Task: estimate the GFN1-xTB (tight binding) result for wurtzite SiGe (P63mc) (-3% uniaxial strain along [11-20]).
Answer: lowest optical phonon at the zone centre (negative if imaginary) 60.55 cm⁻¹

Q: What does PBEsol give for BaZrTe₃ (Pnma)?
A: The lowest optical phonon at the zone centre (negative if imaginary) is 31.62 cm⁻¹.

Task: estimate the PBE result for rutile NiF₂ (P4₂/mnm) (remark: not the ground state; doubtful).
Answer: lowest optical phonon at the zone centre (negative if imaginary) 50.74 cm⁻¹

Q: What does PET-OMat-S (machine-learned potential) give for WO3 (P4/nmm) (+2.25% uniaxial strain along [001], other dimensions held)?
A: The lowest optical phonon at the zone centre (negative if imaginary) is 61.02 cm⁻¹.

Q: What does MACE-MPA-0 (machine-learned potential) give for ZrNbN2 (P-6m2) (+0.5% biaxial strain in the (0001) plane)?
A: The lowest optical phonon at the zone centre (negative if imaginary) is 167.0 cm⁻¹.

Q: What does PET-OMAD-S (machine-learned potential) give for a nanosheet of ZrTe₂ (in-plane εxx = εyy = +0.75%)?
A: The lowest optical phonon at the zone centre (negative if imaginary) is 101.1 cm⁻¹.

Task: estimate the r2SCAN result for rock-salt CsBr (Fm3̄m) (biaxially strained by -1.5% in the (001) plane).
Answer: lowest optical phonon at the zone centre (negative if imaginary) 70.85 cm⁻¹

Task: estimate the CHGNet 0.3.0 (machine-learned potential) result for hexagonal WN (P6̄m2).
Answer: lowest optical phonon at the zone centre (negative if imaginary) 227.7 cm⁻¹

Task: estimate the PET-OMAD-S (machine-learned potential) result for SiSn (R3̄m).
Answer: lowest optical phonon at the zone centre (negative if imaginary) 44.92 cm⁻¹

Q: What does MACE-MPA-0 (machine-learned potential) give for YScFe₂O₆ (P3̄m1)?
A: The lowest optical phonon at the zone centre (negative if imaginary) is 94.63 cm⁻¹.

Q: What does PBEsol give for wurtzite CdS (P6₃mc) (strained +4.5% in shear between [0001] and [11̄00])?
A: The lowest optical phonon at the zone centre (negative if imaginary) is 41.81 cm⁻¹.

Q: What does GFN1-xTB (tight binding) give for wurtzite InP (P6₃mc) ([0001] axis strained uniaxially by +1.5%)?
A: The lowest optical phonon at the zone centre (negative if imaginary) is 47.86 cm⁻¹.

Q: What does PET-OMAD-S (machine-learned potential) give for brizziite (NaSbO₃)?
A: The lowest optical phonon at the zone centre (negative if imaginary) is 145.2 cm⁻¹.

Q: What does SevenNet-0 (machine-learned potential) give for GdGaO₃ (R3̄c)?
A: The lowest optical phonon at the zone centre (negative if imaginary) is -94.09 cm⁻¹.

Q: What does MACE-MPA-0 (machine-learned potential) give for Y₂Al₃BN₆ (P3m1)?
A: The lowest optical phonon at the zone centre (negative if imaginary) is -116.0 cm⁻¹.

Q: What does PBE+D3(BJ) give for HfSnS4 (P2/m) (-1.5% biaxial strain in the (100) plane)?
A: The lowest optical phonon at the zone centre (negative if imaginary) is 43.63 cm⁻¹.

Task: estimate the PBE result for hexagonal close-packed Ni.
Answer: lowest optical phonon at the zone centre (negative if imaginary) 130.9 cm⁻¹

Task: estimate the SevenNet-l3i5 (machine-learned potential) result for Ti₂Rh₅Ni₂Al₅ (P4mm).
Answer: lowest optical phonon at the zone centre (negative if imaginary) 43.92 cm⁻¹

Task: estimate the PET-MAD-S 1.6 (machine-learned potential) result for SnSi₅Ge₆ (C2) (ε_biax = +2% in the (010) plane, all other strains zero).
Answer: lowest optical phonon at the zone centre (negative if imaginary) 82.22 cm⁻¹

Task: estimate the r2SCAN result for NiAs-type NiSb.
Answer: lowest optical phonon at the zone centre (negative if imaginary) 131.6 cm⁻¹

Task: estimate the MACE-MPA-0 (machine-learned potential) result for rutile-type IrO₂ (biaxially strained by +0.75% in the (001) plane).
Answer: lowest optical phonon at the zone centre (negative if imaginary) 133.0 cm⁻¹

Task: estimate the LDA result for Ga₂TeSe (R3m) (biaxially strained by -2.25% in the (0001) plane).
Answer: lowest optical phonon at the zone centre (negative if imaginary) 50.52 cm⁻¹

Q: What does PBEsol give for GeO2 (I41/amd) (on the lattice of TiO2)?
A: The lowest optical phonon at the zone centre (negative if imaginary) is 170.3 cm⁻¹, the mean electronic relative permittivity is 4.434 and the long-wavelength refractive index (mean over directions) is 2.106.
Experiment gives unstrained GeO2 (P42/mnm) an electronic permittivity of 4.1 (in the basal plane). Experiment gives unstrained GeO2 (phase not stated) a refractive index of 1.708 (at 589 nm, cation coordination 4, mean if anisotropic).

Q: What does PET-MAD-S 1.6 (machine-learned potential) give for GeSn5N8 (I-4)?
A: The lowest optical phonon at the zone centre (negative if imaginary) is 84.84 cm⁻¹.